Calculated properties

Calculations on wurtzite CdSe (P63mc) with r2SCAN yield a theoretical minimum direct band gap of 1.082 eV. Experiment gives it a band gap of 1.73 eV (bulk).
Calculations on CoIrGeSi (Pmm2) with PBE yield a net magnetization of 0.2 μB/atom.
With LAK, we obtain for NaCl-type SmO (P = 12 GPa) a theoretical band gap of 0.0 eV.
Calculations on Fe3PtNi3 (R3m) with PET-OMat-S (machine-learned potential) yield a formation enthalpy of 0.0 eV atom⁻¹.
With PBEsol, we obtain for cassiterite (SnO2) ((110)-plane biaxial strain: +1.2%) an atomic volume of 12 Å^3/atom. In the lab, unstrained SnO2 (P42/mnm) shows a volume of 11.92 Å³/atom (diffraction).
Calculations on brannerite-type ThTi2O6 (+1% axial strain in the [001] direction) with HSE03 yield a theoretical band gap of 4.4 eV.
With LAK, we obtain for Ag2MgPb (P63/mmc) an atomic volume of 25 Å^3/atom.
Calculations on an ultrathin sheet of ordered WSe1.5Te0.5 (under an in-plane biaxial strain of +0.8%) with PBE yield an electron effective mass of 0.35 m₀.